formula	space group	case	measured	theory	remark	total magnetic moment per atom [Bohr magnetons per atom]
Mg-Sc-Co-Ni compound Mg4Sc4CoNi	Cmmm, no. 65	-	-	GGA-PBEsol	-	0.02
orthorhombic GdMnO3(001)	-	10.6 Å film	-	HSE	not the ground state	2.20
M'-GdO4Ta(010)	-	16.4 Å film	-	HISS	-	1.17
BaFeNiO8P2	R3, no. 146	-	-	GGA-PBEsol	-	0.46
AsCrSe(001)	P213, no. 198	9.0 Å film	-	r²SCAN	-	1.00
V-Pd compound V2Pd5	C2/c, no. 15	(100) face, 12.1 Å film	-	HSE	-	0.69
NaCl-type PuSb(001)	-	12.3 Å film	-	HSE	-	2.50
fergusonite GdNbO4	-	-	-	r²SCAN	-	1.17
Pt-Ni compound PtNi3	R-3m, no. 166	(11-20) face, 5.2 Å film	-	BEEF-vdW	-	0.61
Mn-Ir compound MnIr3	Pm-3m, no. 221	(111) face, 8.7 Å film	-	LDA	-	0.54
Fe-Pd compound FePd3	R-3m, no. 166	(11-20) face, 6.8 Å film	-	r2SCAN+rVV10	-	1.06
Co-Pt-Ni-Al compound Co2PtNiAl2	P4mm, no. 99	(110) face, 7.9 Å film	-	r²SCAN	-	0.42
beta-Co(111)	-	10.0 Å film	-	TM	-	1.73
Ru2Co3	-	(100) film, about 11 Å thick ({211} on the underlying cubic axes), with Cu for the outermost Ru	-	r²SCAN	-	1.27
Co-Ni-Cu compound CoNiCu	P4/nmm, no. 129	-	-	GGA-PBEsol	-	0.69
terbium rhodium germanide (TbRh2Ge2)	I4/mmm, no. 139	-	saturation moment per atom = 1.76 μB (in a saturating field, 1.5 K, extraction magnetometry)	HSE	doubtful: the run may have ended in a false, metastable or unconverged electronic or spin state	1.19